DFT results

1. BeP$_{2}$O$_{6}$ (Fdd2, no. 43): r2SCAN+rVV10 D$_{calc}$ 1.95 g cm⁻³, formation energy with respect to competing phases 42 meV atom⁻¹, E$_{coh}$ per atom 5.62 eV/atom
2. HfRe2 (P63/mmc): GGA-PBE formation energy from the elements -0.39 eV/atom
3. CaPbTeO$_{6}$ (P4$_{2}$nm, no. 102): r2SCAN+rVV10 bulk elastic modulus 138 GPa
4. Pb$_{2}$Cl$_{3}$F (P4$_{2}$/mcm, no. 132): HSE06 formation energy from the elements -1.44 eV/atom
5. Li$_{5}$Ca$_{2}$Pu$_{3}$N$_{7}$ (R3m, no. 160): r²SCAN formation energy from the elements -1.09 eV/atom
6. LiAlS$_{2}$ (Pna2$_{1}$, no. 33): an optimally tuned hybrid calculated E$_{g}$ 6.47 eV
7. CuScS$_{2}$ (P3m1, no. 156): r²SCAN formation energy from the elements -1.47 eV/atom
8. orthorhombic CaTiO$_{3}$ (Pnma, no. 62): r²SCAN calculated E$_{g}$ 2.83 eV [measured: band gap 3.5 eV (approximate value)]
9. MnNiSn (F$\bar{4}$3m, no. 216), compare: mixture: PBE against the same mixture ΔE$_{PBE}$ vs. competing-phase mixture 59 meV atom⁻¹
10. TaMnP (Pnma): GGA-PBE D$_{calc}$ 11.38 g cm⁻³, formation energy with respect to competing phases -47 meV atom⁻¹, E$_{coh}$ per atom 5.95 eV/atom, DOS(E$_{F}$) 0.69 per eV per atom
11. Si$_{4}$HBr (P3m1, no. 156): optB86b-vdW formation energy from the elements -0.12 eV/atom
12. Tl$_{2}$NiMnBr$_{6}$ (P4/mbm, no. 127): r2SCAN+U+rVV10 D$_{calc}$ 6.07 g cm⁻³
13. K$_{2}$NaMoF$_{6}$ (Fm$\bar{3}$m, no. 225): GGA-PBE calculated minimum direct energy gap 2.20 eV
14. Rb$_{2}$Zr$_{4}$O$_{9}$ (R$\bar{3}$m, no. 166): r²SCAN formation energy from the elements -3.24 eV/atom
15. TaIrGe (F-43m): GGA-PBE D$_{calc}$ 13.56 g cm⁻³, E$_{coh}$ per atom 7.00 eV/atom
16. CoRuF$_{6}$ (P312, no. 149): GGA-PBE calculated E$_{g}$ 0.17 eV
17. SrLa2Se4 (I-42d): r²SCAN volume 27.5 A^3/atom
18. TbPtGe (Pnma, no. 62): GGA-PBE D$_{calc}$ 11.92 g cm⁻³, formation energy with respect to competing phases 7 meV atom⁻¹, DOS(E$_{F}$) 0.44 per eV per atom
19. Mg2VNi3Sb3 (Imm2): HSE06 calculated minimum direct energy gap 0.95 eV
20. La3BeCrS7 (P63): r²SCAN volume 22.4 A^3/atom
21. Na$_{2}$SnSe$_{2}$ (P$\bar{3}$m1, no. 164): HSE06 net magnetic moment μ 0.00 Bohr magnetons per atom
22. TiMn$_{6}$Ga$_{2}$Ge$_{4}$ (P6/mmm, no. 191): r²SCAN net magnetic moment μ 0.96 Bohr magnetons per atom
23. Ra$_{2}$UZrO$_{6}$ (Fm$\bar{3}$m, no. 225): r2SCAN+U shear modulus μ 67 GPa, Young's modulus of elasticity 174 GPa
24. SnBiAsTe (R-3m): r2SCAN+rVV10 volume 28.9 A^3/atom
25. Th$_{2}$URe$_{2}$ (P4/mbm, no. 127): r²SCAN D$_{calc}$ 15.30 g cm⁻³, formation energy with respect to competing phases 199 meV atom⁻¹, E$_{coh}$ per atom 6.33 eV/atom, DOS(E$_{F}$) 0.82 per eV per atom
26. Sr(OH)2·2H2O (Cm): r2SCAN+rVV10 D$_{calc}$ 2.36 g cm⁻³, formation energy with respect to competing phases 92 meV atom⁻¹, E$_{coh}$ per atom 3.91 eV/atom
27. V$_{2}$Be$_{3}$As (P6$_{3}$/mmc, no. 194): r²SCAN formation energy from the elements -0.31 eV/atom
28. CsZnAlSb$_{2}$ (I$\bar{4}$m2, no. 119): r²SCAN formation energy from the elements -0.43 eV/atom
29. BiAuTe$_{2}$ (R$\bar{3}$m, no. 166): r2SCAN+rVV10 net magnetic moment μ 0.00 Bohr magnetons per atom
30. BaBe$_{2}$As$_{2}$ (P$\bar{3}$m1, no. 164): r²SCAN volume 20.7 A^3/atom
31. K$_{2}$CuSb (Cmcm, no. 63): r2SCAN+rVV10 volume 31.7 A^3/atom
32. MnAsO$_{4}$ (Cmcm, no. 63): r²SCAN volume 11.6 A^3/atom [measured: MnAsO4 (P21/c): volume 11.89 Å³/atom (293 K, diffraction)]